| crystal | space group | case | theory | remark | result | measured |
|---|---|---|---|---|---|---|
| RuHfSr2O6 | P4/mmm | - | rVV10 | doubtful | DOS spin polarization near E_F -67.59 % | - |
| FeRuBi2O6 | R3 | - | DFT (PBEsol) | doubtful | DOS spin polarization near E_F 21.70 % | - |
| SnIn2CuO6 | P-6m2 | - | LDA+U | doubtful | DOS spin polarization near E_F -6.36 % | - |
| Fe2GdGe2 | I4/mmm | - | DFT (PBEsol) | doubtful: the run may have ended in a false, metastable or unconverged electronic or spin state | DOS spin polarization near E_F 33.12 % | - |
| VTi2HfO8 | Pmmm | +2% uniaxial strain along [001] | DFT (PBE) | doubtful | DOS spin polarization near E_F 91.39 % | - |
| Al8Cu3Pt2Co3 | Pmm2 | +2.4% biaxial strain in the (001) plane | DFT-LDA | doubtful: the run may have ended in a false, metastable or unconverged electronic or spin state | DOS spin polarization near E_F -0.27 %; largest atomic spin magnetic moment 0.124 Bohr magnetons | - |
| NiCo5Ti4 | P4/mmm | - | r²SCAN+rVV10 | - | DOS spin polarization near E_F -19.20 % | - |
| CePtSi2 | Cmcm | -1% biaxial strain in the (100) plane | DFT (PBE) | - | DOS spin polarization near E_F 48.49 %; largest atomic spin magnetic moment 0.292 Bohr magnetons; E_strained − E_unstrained 2.621 meV/atom; ⟨σ_∥⟩ (tension positive) -2.308 GPa | unstrained CePtSi2 (CeNiGe2-type orthorhombic, Cmcm): ordered moment 0.45 μB (powder, for Ce, 0.3 K, neutron diffraction) |
| Co2FeMn | P2/m | - | DFT (PBE) | - | DOS spin polarization near E_F -8.10 %; largest atomic spin magnetic moment 2.584 Bohr magnetons | - |
| Cr2GdGe2 | I4/mmm | - | DFT (PBEsol) | doubtful | DOS spin polarization near E_F 42.35 % | - |
| CoPdGeSi | Pmm2 | on the lattice of CoNiGeSi | WC | doubtful | DOS spin polarization near E_F -26.69 % | - |
| Ni4Co2RuMn | Pmm2 | - | DFT (PBEsol) | - | DOS spin polarization near E_F 6.48 %; largest atomic spin magnetic moment 2.861 Bohr magnetons | - |
| MnGaGe | P4/nmm | +0.5% biaxial strain in the (100) plane | DFT (PBE) | doubtful | DOS spin polarization near E_F -12.97 % | - |
| TiCu2MgO4 | P-6m2 | - | MS2 | - | DOS spin polarization near E_F -51.16 % | - |
| Pb2MnN2 | I4/mmm | - | DFT (PBEsol) | doubtful | DOS spin polarization near E_F 77.01 % | - |
| ZnCuS2 | P-6m2 | - | PBE+D3(BJ) | - | DOS spin polarization near E_F 5.65 % | - |